First-principles data

[DFT (PBEsol)] ordered AlP₀.₅As₀.₅ [Pmn2₁, orthorhombic]: V/N = 21.6 Å^3/atom
[DFT-LDA] PtCu4 [R-3m]: V/N = 11.9 Å^3/atom
[DFT (PBE)] NaKCl2 [R-3m]: V/N = 27.5 Å^3/atom
[PBE+D3(BJ)] HfTiV2Zn12 [I4/mmm]: V/N = 14.2 Å^3/atom
[DFT (PBEsol)] PtCoO2 [R-3m]: V/N = 10.1 Å^3/atom
[DFT (PBE)] LuAlGa₂O₆ [Cm, monoclinic]: V/N = 12.2 Å^3/atom
[MACE-MPA-0 (machine-learned potential)] NbGa₃ [I4/mmm, tetragonal]: V/N = 15.8 Å^3/atom [experimental value: volume = 15.69 Å³/atom (diffraction)]
[DFT (PBEsol)] Ga₂Al₂As₃P [Fmm2, orthorhombic]: V/N = 22.1 Å^3/atom
[rigid-ion Morse (force field)] ordered Sn₀.₅Ge₀.₅O₂ [I4₁/a, tetragonal]: V/N = 10.9 Å^3/atom
[PET-OMat-S (machine-learned potential)] Y₂Ga₃Al₃N₈ [Pm, monoclinic]: V/N = 12.9 Å^3/atom
[SevenNet-0 (machine-learned potential)] B2NAs [Cm] (remark: doubtful: it relaxed to a cell whose proportions differ from the given one's by over 8%): V/N = 11.4 Å^3/atom
[PET-MAD-S 1.6+D3(BJ) (machine-learned potential)] In₃GaPSb₃ [Amm2, orthorhombic]: V/N = 30.5 Å^3/atom